Within r²SCAN+rVV10, TlCaF5 (space group C2/c) is found to have a formation energy of -2.93 eV per atom. AgTiVO5 (space group P2_1/c) was studied in r2SCAN, where its density equals 4.53 g/cm³, its energy above competing phases equals 18 meV/atom and its cohesive energy equals 5.69 eV/atom. Bi3Th4PaO15 (space group R3m) was studied in r2SCAN, where its shear modulus equals 63 GPa and its Young's modulus equals 162 GPa. Ti6CN (space group P-31c) was studied in r2SCAN, where its volume equals 14.1 Å³ per atom. Within r²SCAN+rVV10, Ti2WO7 (space group Cmmm) is found to have a density of 4.95 g/cm³, an energy above competing phases of 225 meV/atom and a cohesive energy of 6.55 eV/atom. Within r2SCAN, Fe4Ni2Pt (space group Cmmm) is found to have a volume of 12.1 Å³ per atom. Cu3Be (space group Fm-3m) was studied in r2SCAN, where its formation energy equals 0.01 eV per atom. Within r2SCAN, the LaPd5 (0001) surface (space group P6/mmm) is found to have a surface energy of 1.52 J/m². The (100) surface of Y2MgTe4 (space group Fd-3m) was studied in r2SCAN, where its surface energy equals 0.48 J/m². Within r²SCAN+rVV10, C5N (space group R-3c) is found to have a calculated band gap of 1.28 eV. Ba2NiSeO6 (space group P6_3mc) was studied in HSE06, where its formation energy equals -1.82 eV per atom. Within r²SCAN, harmonic, Ni4AlSi3 (space group P-6m2) is found to have a lowest optical phonon at Γ (negative if imaginary) by r2SCAN of 67 cm⁻¹, a highest phonon at Γ without the LO shift by r2SCAN of 408 cm⁻¹, a lowest phonon among the waves that double the cell (negative if imaginary) by r2SCAN of 13 cm⁻¹, a most imaginary phonon (negative, or 0 if there is none) by r2SCAN of 0 cm⁻¹, a top of the phonon spectrum by r2SCAN of 436 cm⁻¹ and a mean phonon frequency by r2SCAN of 246 cm⁻¹. The (0001) surface of MgIBr (space group P3m1) was studied in r²SCAN+rVV10, where its surface energy equals 0.10 J/m². Na2HfS3 (space group C2/c) was studied in r²SCANh, where its volume equals 20.7 Å³ per atom. tetragonal lithium manganese(III) oxide was studied in r²SCAN+U, where its volume equals 9.2 Å³ per atom. In experiments on it, the volume is 9.22 Å³/atom (diffraction). Within r2SCAN, Zn3O2 (space group P-4m2) is found to have a formation energy of -1.28 eV per atom. Cs2Mg2Be3F12 (space group P213) was studied in r2SCAN, where its density equals 3.70 g/cm³, its energy above competing phases equals -20 meV/atom and its cohesive energy equals 4.98 eV/atom. Within r²SCAN+U+rVV10, VN2O7 (space group P21/c) (no spin) is found to have a density of 2.45 g/cm³. Cs5GeO3(NH)(NH2) (space group C2/m) was studied in HSE06, where its calculated band gap equals 3.02 eV. Within r2SCAN, Li2CdGe (space group F-43m) is found to have a net magnetic moment of 0.00 μB per atom. manganese sulfite (space group R-3) was studied in r²SCAN+U, where its shear modulus equals 27 GPa and its Young's modulus equals 72 GPa. Ta2Ni5Ir2Se (space group I4/mmm) was studied in a learned potential, on a structure that the potential relaxed and DFT didn't, where its volume by a learned potential, on a structure that it relaxed and DFT didn't equals 14.03 Å³ per atom, its formation energy by a learned potential, on a structure that it relaxed and DFT didn't equals -0.444 eV per atom and its energy above rivals by a learned potential, on a structure that it relaxed and DFT didn't equals 23 meV per atom. Ba4Sr2Sn3Tc3O18 (space group P-1) was studied in HSE06, where its calculated band gap equals 2.92 eV. Within r2SCAN, RuCu (space group P-3m1) is found to have a formation energy of 0.15 eV per atom. Within r2SCAN, In2WO5 (space group P2_1/c) is found to have a volume of 13.9 Å³ per atom. CrTiF8 (space group P41212) was studied in r²SCAN+U+rVV10, where its density equals 3.43 g/cm³ and its energy above competing phases equals 9 meV/atom. The (110) surface of Fe2O(O2)2 (space group I422) was studied in r²SCAN+U (remark: may be polar), where its surface energy equals 0.55 J/m². Fe2Rh (space group P-3m1) (u: 6.2, double counting: fixed, bands: r2scan, kelvin: 600) was studied in r²SCAN+DMFT at 600 K with U = 6.2 eV and a fixed double counting, paramagnetic, where its paramagnet's gap by DMFT equals 0.0 eV, its paramagnet's largest lasting local moment along one axis by DMFT equals 2.57 μB and its largest instantaneous local moment along one axis by DMFT equals 2.80 μB. MoSe (space group C2/m) was studied in r2SCAN, where its volume equals 20.4 Å³ per atom. Ru2Ag3As5 (space group Cmc2_1) was studied in r²SCAN+rVV10, where its formation energy equals -0.20 eV per atom. Cr3Ni3Pd (space group Cmcm) was studied in r2SCAN, where its largest atomic moment equals 2.80 μB and its lead of parallel spins over the best other order equals -409 meV per magnetic atom. the V6CSb2Te2 (02-21) surface (space group R-3m) was studied in PBEsol, where its surface energy equals 1.16 J/m².